First-principles data

* LaBiAl2O6 in No. 44, -3% uniaxial strain along [100]: r2SCAN V/N 10.8 Å3/atom
* RuNiMgGa in No. 216, on the lattice of RuNiZnGa: PET-OMat-S (machine-learned potential) (remark: without LO-TO splitting) top zone-centre optical mode 350 1/cm
* CsK3Cl4 in Cmmm, +4.5% biaxial strain in the (010) plane: r2SCAN+D4 V/N 36.5 Å3/atom
* nitratine (sodium nitrate) in No. 167: LDA (remark: doubtful: it includes the strain energy of another functional's geometry) formation energy -1.26 eV per atom [experiment: formation enthalpy -466.5 kJ/mol (298 K)]
* monoclinic zirconia in No. 14: r2SCAN calculated VBM–CBM gap 4.16 eV [experiment: band gap 5.3 eV]
* GeCd2Zn3O6 in No. 146: PBEsol (remark: without LO-TO splitting) top zone-centre optical mode 577 1/cm
* Al4NP2As in No. 38: HSE06 (remark: doubtful: it includes the strain energy of another functional's geometry) formation energy -0.62 eV per atom
* ZrRu2Si in No. 225, -3% uniaxial strain along [001]: PET-MAD-S 1.6 (machine-learned potential) V/N 14.3 Å3/atom
* AgInSeTe in Cc: PBEsol Debye temperature Θ_D from the average sound velocity 166.9 K
* B5N4P in No. 82, +1.6% uniaxial strain along [001]: r2SCAN (remark: without LO-TO splitting) top zone-centre optical mode 1065 1/cm
* TaRu5Si4 in No. 123, -1.5% biaxial strain in the (110) plane: PBEsol (remark: without LO-TO splitting) top zone-centre optical mode 475 1/cm
* Sc2Pd3In2 in No. 166: PBEsol single-crystal elastic constant C33 203.9 GPa, single-crystal elastic constant C44 26.77 GPa, isotropic Poisson ratio (VRH) 0.337, aggregate compressional wave velocity V_P 4.471 km s⁻¹, shear sound speed (polycrystalline) 2.215 km s⁻¹, Debye temperature Θ_D from the average sound velocity 278.7 K